Calculated properties

Within DFT (LDA), 1T-SnSe2 (space group P-3m1) (at 4 GPa) is found to have a mean atomic volume of 22.4 Å^3/atom. When SnSe2 (P-3m1) at ambient pressure is measured, the volume is 25.74 Å³/atom (diffraction). NaMgP (space group P$\bar{6}$m2) was studied in AM05, where its mean atomic volume equals 24.0 Å^3/atom.